First-principles data

ScCuCoGa (F-43m) (lattice fixed to that of ScIrCoGa) was studied in PBEsol+SOC, where its density of states within about 0.2 eV of the Fermi energy equals 0.758 states/eV per atom, its largest single-site spin moment (m_max) equals 0.162 Bohr magnetons and its largest magnitude of the atomic orbital moment μL equals 0.013 Bohr magnetons.

Within rSCAN, ScCoRhSi2 (I-4m2) is found to have a density of states within about 0.2 eV of the Fermi energy of 0.430 states/eV per atom.

Mn2AlB2 MAB phase was studied in r2SCAN+rVV10, where its density of states within about 0.2 eV of the Fermi energy equals 0.317 states/eV per atom, its electron spin polarization in an energy window around EF equals 65.32 % and its largest single-site spin moment (m_max) equals 0.536 Bohr magnetons. Experiment gives Mn2AlB2 (Cmmm) an ordered moment of 0.71 μB (for Mn, at 1.6 K, by neutron diffraction).

TiV2CN2 (P3m1) (lattice fixed to that of TiW2CN2) was studied in BEEF-vdW (remark: doubtful: the cells may be in different spin or electronic states, so their differences needn't come from the stated change), where its density of states within about 0.2 eV of the Fermi energy equals 0.631 states/eV per atom.